Formula; Symmetry; System; Theory; Volume per atom [Å3/atom]; measured
CsLa2I5; P4/mbm; -; HSE06+D3; 39.1; -
KNbV2O8; P-3m1; -; r²SCAN+rVV10; 15.8; -
CsTlHgF6; Pmmm; NSP calculation; r²SCAN+rVV10; 21.2; -
RbAuO2; Cmcm; -; r²SCAN+rVV10; 20.6; volume = 20.89 Å³/atom (diffraction)
MgCoGa2; C2/m; -; r2SCAN meta-GGA; 15.0; -
SiI2; P-1; -; r²SCAN+rVV10; 38.3; -
CrPSe3; Fdd2; -; DFT (PBE); 23.4; -
NbVC2; I41/amd; no spin; r2SCAN meta-GGA; 10.2; -